DFT results

r²SCAN predicts that ZrMn$_{6}$AlSn$_{5}$ in P-6m2 has a theoretical band gap of 0.0 eV.
r²SCAN predicts that CsK$_{2}$(CO$_{3}$)$_{2}$ in C2/m has a volume of 18 Å³/atom.
r²SCAN gives HoAgSn in P6$_{3}$mc a states at the Fermi level of 0.12 per eV per atom.
r²SCAN gives Ti$_{5}$Mn in P4/mmm a unscreened plasma energy of free electrons of 2.98 eV, a least unscreened plasma energy over polarisations of 2.27 eV, a lowest plasmon of 17.11 eV, a sunlight absorbed by an opaque piece of 42 %, a daylight through a 10 nm film of 21 % and a width of hyperbolic range of 0.00 eV.
r²SCAN predicts that ZrZn$_{3}$ in Pmmn has a formation energy of -0.3 eV/atom.
r²SCAN gives NbRu$_{5}$Ga$_{4}$ in P4/mmm a mean Bader charge (Nb) of 1.33 e, a mean Bader charge (Ru) of -0.68 e and a mean Bader charge (Ga) of 0.52 e.
r²SCAN gives MnGe in P6/mmm a theoretical band gap of 0.0 eV. In experiments on MnGe (P213), the band gap is 0 eV (a metal, no gap).
r2SCAN+rVV10 gives ZnMnGa4Se8 in P-4 an electron density of states mass of 0.25 m_e, an effective density of conduction states at 300 K of 3.1e+18 per cm³, a distance to the next conduction band of its spin of 0.33 eV, a hole mass of 1.9 m_e, a hole density of states mass of 4.8 m_e and an effective density of valence states at 300 K of 2.6e+20 per cm³.
r2SCAN+rVV10 gives C9H12N4O in P21 an elastic constant (C46) of -1.8 GPa.
r²SCAN predicts that La6RuAg2 in P21/c has an electrons per atom (filled shells, La 5d) of 2.3, a band centre from the Fermi level (filled shells, La 5d) of -1.33 eV, an electrons per atom (filled shells, La 4f) of 0.1, a band centre from the Fermi level (filled shells, La 4f) of -1.37 eV, an electrons per atom (filled shells, Ru 4d) of 7.3 and a band centre from the Fermi level (filled shells, Ru 4d) of -2.23 eV.
r²SCAN gives BaSrGa$_{4}$O$_{8}$ in P-31m a distance to the next valence band of 0.00 eV.
HSE06 predicts that CsRhTeO6 in P312 has a theoretical band gap of 1.8 eV.